Compound & Symmetry & System & Method & Remark & Volume [Å3/atom] & expt. \\
\hline
monoclinic Ti$_3$SnO$_8$ & P2 & +1.5% [100] uniaxial strain & rigid-ion Morse (force field) & - & 10.8 & - \\
monoclinic NaHO & - & - & LDA & - & 9.5 & volume 10.98 Å³/atom (diffraction) \\
tetragonal MnAu$_5$Ag$_2$ & I4/mmm & - & GGA-PBEsol & - & 16.5 & - \\
PtMo2Se2Te4 & P-6m2 & - & r2SCAN+rVV10 & - & 25.4 & - \\
tetragonal HfPdCu & I4mm & -0.5% equibiaxial strain in (110) & GGA-PBEsol & - & 15.5 & - \\
rhombohedral V$_4$WC$_4$N & R$\bar{3}$m & - & GGA-PBEsol & - & 9.0 & - \\
orthorhombic TiWCo$_5$Pt & Pmm2 & - & PET-OMat-S (machine-learned potential) & - & 12.2 & - \\
orthorhombic ordered Ge$_{0.75}$Sn$_{0.25}$S$_{0.75}$Te$_{0.25}$ & Amm2 & - & GGA-PBEsol & doubtful: it relaxed to a cell whose proportions differ from the given one's by over 8% & 22.5 & - \\